formula; space group; system; method; remark; result; experiment
monoclinic Fe2Pd8Sb(100) surface; C2/m; 6.7 Å film; DFT-HSE06; -; electron work function 4.4 eV; -
ScHfPd6; P4/mmm; Au substituting for Pd (next to 4 Hf and 8 Pd), 1 in 24; DFT-HSE06; doubtful: the average over energy may be far from the value at the Fermi level itself, and can even change the other way; near-Fermi-level density of states (DOS, window half-width ≈ 0.4 eV) 0.135 states/eV per atom; -
orthorhombic ordered GaSe0.75S0.25; Pmc2_1; neutral point defect V_Ga (site 3 of 4), 32-atom cell; rVV10; -; "calculated largest eigenvalue gap in the neighborhood of the Fermi level 0.718 eV; calculated HOMO-LUMO gap 0.000 eV"; -
tetragonal CrFeRh14; P4/mmm; point defect Ru_Rh (site 2 of 5), 1 in 28; DFT-r2SCAN; -; substitution energy E_sub 0.1 eV; -
monoclinic ordered Ga0.6Al0.4P0.8Sb0.2(010) surface; Cm; 3.9 Å film; PET-MAD-S 1.6 (machine-learned potential); -; surface formation energy 0.7 J/m2; -
orthorhombic Sr3SeTe2(001) surface; Immm; 13.8 Å film; AM05; -; ionization potential 4.1 eV; -
triclinic TaRu5Al4; P-1; neutral point defect Al_Ru (next to 6 Al, 6 Ru and 2 Ta), 30-atom cell; DFT-HSE06; -; near-Fermi-level density of states (DOS, window half-width ≈ 0.4 eV) 0.254 states/eV per atom; -
monoclinic TaNb2VS10; Pm; -; r²SCAN+D3(BJ); -; E_form -0.8 eV per atom; -
CoNi5Si6; Pmm2; -; r²SCAN+rVV10; -; near-Fermi-level density of states (DOS, window half-width ≈ 0.4 eV) 0.259 states/eV per atom; -
triclinic MgZn3Sn2SO7; P1; far pair; DFT-HSE06; doubtful: the reference from which the result counts may be unsound; defect pairing energy (negative when pairing is favourable) -0.397 eV; -
rhombohedral Mo3IrPtAl3; R3; neutral point defect V_Ir, 32-atom cell, from the pure elements; DFT-r2SCAN; -; defect formation energy 3.1 eV; -
tetragonal Nb2PdSi2(101) surface; P4/mbm; 12.7 Å film; DFT-HSE06; -; electron work function 3.9 eV; -
triclinic ordered ReSe0.5Te1.5; P-1; atomically thin sheet, 2 layers; HSE06+D3; -; "average nearest-neighbor distance 2.555 Å; thickness between the outermost atoms 10.57 Å; average interlayer distance d 6.866 Å"; -
monoclinic Li3Lu3Se5S; Cm; -; DFT-r2SCAN; -; V/N 22 Å³ per atom; -
orthorhombic UCoGe; Pnma; -; DFT-PBEsol; -; "unit-cell parameter a 6.708 Å; b-axis length 4.352 Å; c-axis lattice parameter 6.676 Å; density ρ 12.60 g/cc; average nearest-neighbor distance 2.410 Å; min. internuclear distance 2.407 Å"; a = 6.845, b = 4.206, c = 7.222 Å (orthorhombic TiNiSi type, 300 K, Pnma setting, powder X-ray diffraction, on the paper's own axes)
monoclinic Cd3Se2Te(010) surface; Cc; 7.6 Å film; DFT-HSE06; -; calculated direct gap E_g,dir 2.119 eV; -
hexagonal MgAlB4; P6/mmm; -; DFT-r2SCAN; -; V/N 9 Å³ per atom; -
monoclinic FeRu5Sn6; C2/m; -; DFT-HSE06; -; calculated band gap 0.0 eV; -
orthorhombic Cd4OSe3; Pmn2_1; -; DFT-r2SCAN; -; V/N 25 Å³ per atom; -
tetragonal BaMgAu2Ga; I-4m2; neutral point defect V_Au, 25-atom cell, from the pure elements; DFT-PBEsol; -; defect formation energy 1.5 eV; -
tetragonal ZrNbGa(100) surface; I4/mmm; 7.6 Å film; DFT-r2SCAN; -; near-Fermi-level density of states (DOS, window half-width ≈ 0.2 eV) 0.944 states/eV per atom; -
tetragonal ordered Hf0.5Ti0.5PdCuAl; P-4m2; -; DFT-PBEsol; -; near-Fermi-level density of states (DOS, window half-width ≈ 0.4 eV) 0.443 states/eV per atom; -
Sc3CoCu2; Cmmm; W substituting for Sc (8-fold site), 16.7% W; DFT-PBEsol; -; "unit-cell parameter a 4.490 Å; b-axis length 13.21 Å; c-axis lattice parameter 3.150 Å; average nearest-neighbor distance at the 8-coordinate dopant site 2.661 Å; relative variation of the volume per atom -1.869 %"; -
Tl5BiTe4; C2/m; -; HISS; -; calculated band gap 0.7 eV; -